Calculated properties

| Compound | Space group | Case | Theory | Remark | Result | experimental value |
|---|---|---|---|---|---|---|
| GeSi5N8 | Pm | - | GFN1-xTB (tight binding) | - | directionally averaged hole effective mass (harmonic mean) 1.837 m0 | - |
| ordered ReS1.5Se0.5 | P3m1 | - | GGA-PBE | - | N(EF) 0.857 states/eV per atom | - |
| AlIn3As4 | P-43m | - | PET-OMat-S (machine-learned potential) | - | atomic volume 28.0 Å³ per atom | - |
| BaB2S4 | Cc | -1.2% isotropic strain within the (100) plane | HSE06@PBE | - | calculated min. direct gap 3.738 eV | - |
| FeSe | P4/nmm | -1.5% strain applied along the [110] axis | rev-vdW-DF2 | doubtful | atomic volume 18.0 Å³ per atom | unstrained FeSe (P4/nmm): volume 19.65 Å³/atom (293 K, diffraction) |
| Si2CGe | R3m | +4.5% isotropic strain within the (0001) plane | r²SCAN | - | density of states within about 0.2 eV of the Fermi energy 0.053 states/eV per atom | - |
| rock-salt CrN | - | - | GGA-PBE | not the ground state | density of states within about 0.2 eV of the Fermi energy 1.143 states/eV per atom; average band velocity magnitude at EF 2.146 10⁵ m/s; spin polarisation near the Fermi level 72.23 %; isotropic shear modulus μ (Hill approximation) 104.1 GPa; Hill Young's modulus EH 266.3 GPa; C11 371.9 GPa | Young's modulus 400 GPa (298 K); CrN (Fm-3m): C11 540 GPa (film, X-ray diffraction strain analysis of a polycrystalline coating) |
| B2NP | Amm2 | - | PET-OMat-S+D3(BJ) (machine-learned potential) | - | atomic volume 12.1 Å³ per atom | - |
| ordered In0.5Al0.5Sb | R3m | -1% strain applied along the [0001] axis | GGA-PBE | without LO-TO splitting | top zone-centre optical mode 302 cm-1 | - |
| Na8Ti3SnO12 | C2 | at 8 GPa | HSE03 | - | calculated bandgap energy 4.65 eV | - |
| ordered Hg0.25Mg0.75S0.5Se0.5 | Cmm2 | - | r²SCAN+D3(BJ) | - | formation energy per atom -1.23 eV atom⁻¹ | - |
| CaCl2 | - | sheet, -1.2% biaxial strain in its plane | DFT-LDA | - | calculated bandgap energy 5.53 eV | - |
| CsLaIrO4 | I4mm | - | SevenNet-l3i5 (machine-learned potential) | - | atomic volume 15.5 Å³ per atom | - |
| In2GaAsSb2 | P3m1 | - | PET-OMat-S (machine-learned potential) | - | formation energy per atom -0.15 eV atom⁻¹ | - |
| MoSe2 | - | sheet, +2% uniaxial strain in its plane, at right angles to a shortest lattice vector | SCAN | - | strain energy Es 4.137 meV atom⁻¹; uniaxial stress as force per unit width (positive for tension) 2.106 N/m | - |
| AuAlCl4 | C2/m | - | PBE+D3(BJ) | - | directionally averaged hole effective mass (harmonic mean) 2.772 m0 | - |
| Ca2GeO4 | Pbam | - | r²SCAN | - | formation energy per atom -2.71 eV atom⁻¹ | - |
| TlF | Pm-3m | - | DFT-LDA | - | atomic volume 17.2 Å³ per atom | TlF (Pma2): volume 21.63 Å³/atom (diffraction) |
| Ag2Te | I4/mmm | - | MACE-MPA-0 (machine-learned potential) | - | atomic volume 25.4 Å³ per atom | Ag2Te (P21/c): volume 22.61 Å³/atom (diffraction) |
| Ta3NbC4 | R-3m | - | PET-MAD-S 1.6 (machine-learned potential) | - | isotropic shear modulus μ (Hill approximation) 134.6 GPa; Hill Young's modulus EH 341.1 GPa; C11 417.3 GPa; C12 130.3 GPa; C13 187.1 GPa; C33 354.7 GPa | - |
| MnCoPtNi9 | P4mm | - | MACE-MPA-0 (machine-learned potential) | - | C44 127.7 GPa; Hill-averaged Poisson ratio 0.293; isotropic aggregate VP 5.786 km/s; polycrystalline shear wave velocity 3.131 km/s; Debye characteristic temperature from elastic data 460.1 K | - |
| ordered Si0.5Sn0.5 | Fm-3m | - | GFN1-xTB (tight binding) | - | energy difference ΔE with respect to the R-3m phase -90.70 meV atom⁻¹ | - |
| SnSi5C6 | P3m1 | (0001) plane strained biaxially by -2.4%, remaining dimensions unchanged | GFN1-xTB (tight binding) | - | CBM effective mass 0.86 m0 | - |
| ordered Ge0.25Si0.75O2 | C2 | +1.2% strain applied along the [010] axis | SevenNet-l3i5+D3(BJ) (machine-learned potential) | - | atomic volume 14.2 Å³ per atom | - |